Calculated properties

ReSeTe in No. 187; rVV10; density of states within about 0.2 eV of the Fermi level 0.858 states/eV per atom; spin polarisation near the Fermi level 13.91 %; largest spin moment on one atom 0.512 μB
Sr3Zr2TiO9 in Cmmm; GGA-PBEsol; hole mass (harmonic mean over directions) 1.396 m_e; shear modulus (Hill average) 74.17 GPa; Young's modulus (Hill average) 193.4 GPa; Poisson's ratio (Hill average) 0.303; longitudinal speed of sound in a polycrystal 7.054 km/s
WCrO6 in No. 35; GGA-PBE (remark: doubtful); mean electron mass 1.02 m_e
Al2InGaO6 in R3, +1.6% uniaxial strain along [11-20], other dimensions held; PET-OMAD-S+D3(BJ) (machine-learned potential); energy relative to the unstrained cell 2.941 meV/atom; uniaxial stress, positive in tension 6.098 GPa
SnZnSe2, sheet; SCAN; calculated smallest direct gap 1.671 eV
MgSbF5 in No. 14, +1.6% biaxial strain in the (010) plane, other dimensions held; HSE06@PBE; calculated band gap 5.6 eV
T1-phase NaNbO3 in No. 63, -3% biaxial strain in the (001) plane; HSE06@PBE; calculated smallest direct gap 3.648 eV; vs experiment: unstrained NaNbO3 (Pbcm): smallest direct gap = 4.45 eV (295 K, spectroscopic ellipsometry)
B27 FeB, spins ferromagnetic; GGA-PBE; volume 8 Å³/atom; vs experiment: FeB (Pnma): volume = 8.23 Å³/atom (300 K, diffraction)